GaAl3N4 (P-4m2) (-3.6% biaxial strain in the (001) plane, other dimensions held) was studied in PBEsol, where its computed electronic band gap equals 3.0 eV. As measured, GaAl3N4 (alloy, P63mc) has a band gap of 5.2 eV (film, doped, 295 K, photoluminescence).
BiBr<sub>6</sub>CdIn (P312) was studied in PET-OMAD-S (machine-learned potential), where its atomic volume equals 35 A^3/atom.
O<sub>6</sub>ScY<sub>3</sub> (R-3) (+2% uniaxial strain along [11-20]) was studied in r²SCAN+D3(BJ) (remark: without LO-TO splitting), where its highest optical phonon frequency at Γ equals 633 cm⁻¹.
S<sub>4</sub>SiSn (I-4) was studied in r2SCAN, where its atomic volume equals 25 A^3/atom.